DFT results

In experiments on CdSe (P63mc) at ambient pressure, the volume is 28.05 Å³/atom (diffraction). Within rSCAN, wurtzite CdSe (external pressure of 4 GPa) is found to have an average volume per atom of 26.9 Å³/atom.
Within r2SCAN, ordered Ta0.5Nb0.5C (P4/mmm) is found to have an average volume per atom of 11.2 Å³/atom.
Within LDA, SrMg2As2 (P-3m1) is found to have an average volume per atom of 23.8 Å³/atom.
NbRuSi (F-43m) was studied in r2SCAN, where its average volume per atom equals 17.2 Å³/atom.
Experimentally, NaH (Fm-3m) has a volume of 14.53 Å³/atom (diffraction). Within PBEsol, B1 NaH is found to have an average volume per atom of 13.7 Å³/atom.
Measurements on NaNCS (Pnma) find a volume of 19.36 Å³/atom (diffraction). Within optB86b-vdW, NaNCS (R3m) is found to have an average volume per atom of 19.3 Å³/atom.
Within PET-OMAD-S (machine-learned potential), Ga3N2P (Imm2) is found to have an average volume per atom of 13.8 Å³/atom.
Within PET-MAD-S 1.6 (machine-learned potential), B2AsBi (P-4m2) is found to have an average volume per atom of 16.9 Å³/atom.
In the lab, RuAl (Pm-3m) shows a volume of 13.39 Å³/atom (diffraction). CsCl-type RuAl was studied in PBE, where its average volume per atom equals 13.6 Å³/atom.
Ti2Fe (I4/mcm) was studied in PET-OMAD-S (machine-learned potential), where its average volume per atom equals 14.4 Å³/atom.
Measurements on unstrained CaFCl (P4/nmm) find a volume of 17.23 Å³/atom (diffraction). rorisite (CaFCl) (P4/nmm) (+3% biaxial strain in the (001) plane) was studied in PBEsol, where its average volume per atom equals 17.1 Å³/atom.
In the lab, Ta (Im-3m) at ambient pressure shows a volume of 18.01 Å³/atom (diffraction). Within optB88-vdW, α-Ta (external pressure of 4.5 GPa) is found to have an average volume per atom of 17.8 Å³/atom.
As measured, ScRu (Pm-3m) has a volume of 16.43 Å³/atom (diffraction). CsCl-type ScRu was studied in PBEsol, where its average volume per atom equals 15.9 Å³/atom.
HfSiC2 (P-4m2) was studied in r2SCAN, where its average volume per atom equals 13.0 Å³/atom.
HfNbGe2 (P4/mmm) was studied in r2SCAN, where its average volume per atom equals 18.9 Å³/atom.
In the lab, Na2Te (Fm-3m) at ambient pressure shows a volume of 32.60 Å³/atom (diffraction). antifluorite Na2Te (external pressure of 4.5 GPa) was studied in LDA, where its average volume per atom equals 26.1 Å³/atom.
wurtzite AlP was studied in PBE, where its average volume per atom equals 20.9 Å³/atom.
RuNi (R-3m) was studied in RPBE, where its average volume per atom equals 12.8 Å³/atom.
Within PBEsol, In2AlAs3 (I-4m2) is found to have an average volume per atom of 26.3 Å³/atom.
Within PET-OMAD-S (machine-learned potential), CuAl3 (Pm-3m) is found to have an average volume per atom of 14.7 Å³/atom.
As measured, CaAuP (P63/mmc) has a volume of 20.47 Å³/atom (diffraction). Within PET-OMAD-S (machine-learned potential), CaAuP (F-43m) is found to have an average volume per atom of 21.4 Å³/atom.
D022 VAl3 (I4/mmm) was studied in PW91, where its average volume per atom equals 14.8 Å³/atom.
Within LDA, K4CdP2 (R-3m) is found to have an average volume per atom of 33.3 Å³/atom.
Within PET-OMat-S (machine-learned potential), delta-Pd2Al3 (P-3m1) is found to have an average volume per atom of 16.3 Å³/atom.
LuYO3 (P3m1) was studied in PBE, where its average volume per atom equals 13.4 Å³/atom.
ScInN2 (P3m1) was studied in PBEsol, where its average volume per atom equals 14.8 Å³/atom.
Measurements on AgAlSe2 (I-42d) find a volume of 23.83 Å³/atom (diffraction). chalcopyrite AgAlSe2 was studied in PBE, where its average volume per atom equals 25.3 Å³/atom.
Pt2Cu (P-3m1) was studied in LDA, where its average volume per atom equals 13.6 Å³/atom.
As measured, unstrained Ag (Fm-3m) has a volume of 16.87 Å³/atom (diffraction). Within SevenNet-l3i5 (machine-learned potential), fcc Ag ((001) biaxial strain, ε = -0.75%) is found to have an average volume per atom of 18.0 Å³/atom.
Experimentally, C (Fd-3m) has a volume of 5.67 Å³/atom (diffraction). diamond (C) was studied in PBE, where its average volume per atom equals 5.7 Å³/atom.
Within PBE+D3(BJ), ordered Cd0.5Zn0.5Se (P-4m2) (-3% [001] uniaxial strain) is found to have an average volume per atom of 25.2 Å³/atom.
Within LDA, MgCN2 (R-3m) is found to have an average volume per atom of 10.6 Å³/atom.